First-principles data

Formula, Symmetry, System, expt., Functional, Remark, Result
ordered MnS0.5Se0.5, "C2/m, no. 12", -, -, LDA, doubtful, me* 0.79 m0
CuO, -, free-standing 2D crystal, -, GGA-PBE, -, average in-plane Young's modulus of the sheet 77.84 N/m
Ba2CoNiSe4, P4mm, -, -, GGA-PBE, -, ρ 5.995 g/cm3; mean nearest-neighbor separation 2.624 angstrom; a 4.585 angstrom; unit-cell parameter c 9.330 angstrom; mean first-shell distance at the Se site 2.435 angstrom
InGaSbAs, "P3m1, no. 156", -, -, GGA-PBEsol, -, density of states within about 0.2 eV of the Fermi energy 0.130 states/eV per atom
Ge4SiC3, "P3m1, no. 156", pressurized to 1.5 GPa, -, PET-OMat-S (machine-learned potential), -, mean atomic volume 13.9 Å³/atom
Hf3Ti2N5, R-3m, "+2% uniaxial strain along [0001], other dimensions held", -, PET-OMat-S (machine-learned potential), -, E_strained − E_unstrained 5.642 meV per atom; uniaxial stress (tension positive) 8.102 GPa
rock-salt SrSe, "Fm-3m, no. 225", under uniaxial strain of -1.2% in the [001] direction, "unstrained SrSe (NaCl structure, Fm-3m): smallest direct gap = 4.47 eV (2 K, at X)", PBE0, -, calculated Eg^dir 4.623 eV
B32 LiGa, -, -, volume = 14.67 Å³/atom (diffraction), SevenNet-l3i5 (machine-learned potential), -, mean atomic volume 15.3 Å³/atom